1. Sr<sub>2</sub>AsI [R-3m, #166], -1.5% uniaxial strain along [1-100]: evGW0@r2SCAN theoretical direct gap E<sub>g</sub>,dir 2.755 eV
2. Al₂GaInSb₄ [#38]: DD-RSH-CAM theoretical direct gap E<sub>g</sub>,dir 0.759 eV
3. stannite-type copper cadmium tin selenide: HISS theoretical direct gap E<sub>g</sub>,dir 1.197 eV; vs measured: band gap = 0.96 eV
4. Ti<sub>2</sub>PtS<sub>4</sub>Se<sub>2</sub> [C2/m, #12]: HSE06+D3(BJ) theoretical direct gap E<sub>g</sub>,dir 0.578 eV, directionally averaged hole effective mass (harmonic mean) 0.304 m₀
5. wurtzite zinc telluride [P6<sub>3</sub>mc, #186], -0.75% biaxial strain in the (10-10) plane: hybrid DFT (HSE06) theoretical direct gap E<sub>g</sub>,dir 2.304 eV; vs measured: ZnTe (P63mc): band gap = 2.3 eV (nanostructure, micro-photoluminescence of single nanowires at room temperature)
6. cadmium diarsenide [I4<sub>1</sub>22, #98], -0.8% uniaxial strain along [001]: TASK theoretical direct gap E<sub>g</sub>,dir 1.733 eV
7. CdPb4SSe4 [I-4m2], on the lattice of CdHg4SSe4: hybrid DFT (HSE06) theoretical direct gap E<sub>g</sub>,dir 0.256 eV
8. Ca4Mg2SbAsBi2 [Cm]: r2SCAN+SOC theoretical direct gap E<sub>g</sub>,dir 0.804 eV
9. Ba2Ca4P2SbAs [I4mm]: hybrid DFT (HSE06) theoretical direct gap E<sub>g</sub>,dir 2.513 eV
10. ordered Zn<sub>0.25</sub>Hg<sub>0.75</sub>Te [R3m, #160]: hybrid DFT (HSE06) theoretical direct gap E<sub>g</sub>,dir 0.286 eV
11. InB2P2Sb [P3m1]: MS0 theoretical direct gap E<sub>g</sub>,dir 0.160 eV
12. zinc-blende cadmium(II) selenide [F-43m, #216], +3% uniaxial strain along [110], other dimensions held: GLLB-SC theoretical direct gap E<sub>g</sub>,dir 1.232 eV; vs measured: unstrained CdSe (zincblende, F-43m): band gap = 1.7 eV (300 K)
13. K<sub>2</sub>TlVSe<sub>4</sub> [I-42m, #121], at 1.5 GPa: hybrid DFT (HSE06) theoretical direct gap E<sub>g</sub>,dir 2.167 eV
14. Rb<sub>2</sub>N<sub>3</sub>I [P4/mbm, #127]: hybrid DFT (HSE06) theoretical direct gap E<sub>g</sub>,dir 5.209 eV
15. LiCuHgSnS4 [I-4]: PBE0 theoretical direct gap E<sub>g</sub>,dir 2.152 eV
16. Na<sub>2</sub>HgSnS<sub>3</sub>Te [Cm, #8]: r2SCAN50 theoretical direct gap E<sub>g</sub>,dir 4.094 eV
17. ordered Mg<sub>0.5</sub>Zn<sub>0.5</sub>O [P4/mmm, #123], +0.5% uniaxial strain along [110]: r2SCANh theoretical direct gap E<sub>g</sub>,dir 4.528 eV; vs measured: Mg0.5Zn0.5O (alloy, P63mc): band gap = 4.5 eV (film)
18. ScInGa<sub>2</sub>N<sub>4</sub> [C2/m, #12], on the lattice of ScInAl2N4: hybrid DFT (HSE06) theoretical direct gap E<sub>g</sub>,dir 3.347 eV
19. InGa3N4 [P-4m2]: hybrid DFT (HSE06) theoretical direct gap E<sub>g</sub>,dir 2.034 eV; vs measured: In0.25Ga0.75N (alloy, wurtzite, P63mc): band gap = 2.71 eV (film, spectroscopic ellipsometry)
20. CsLiSnBr4Cl2 [C2], -1% biaxial strain in the (001) plane: hybrid DFT (HSE06) theoretical direct gap E<sub>g</sub>,dir 3.473 eV, strain energy 0.515 meV per atom, mean in-plane stress (negative in compression) -0.229 GPa
21. ordered Ga<sub>0.75</sub>Al<sub>0.25</sub>Sb [Amm2, #38]: DD-RSH-CAM theoretical direct gap E<sub>g</sub>,dir 0.843 eV
22. NaSr<sub>2</sub>LaSe<sub>4</sub> [P2/m, #10]: hybrid DFT (HSE06) theoretical direct gap E<sub>g</sub>,dir 2.281 eV
23. AuAlS<sub>2</sub> [C2/c, #15]: DFT (PBEsol) theoretical direct gap E<sub>g</sub>,dir 1.057 eV
24. 3R-tungsten(IV) selenide, +0.5% biaxial strain in the (0001) plane: optB88-vdW theoretical direct gap E<sub>g</sub>,dir 1.451 eV; vs measured: unstrained WSe2 (2H, P63/mmc): smallest direct gap = 1.73 eV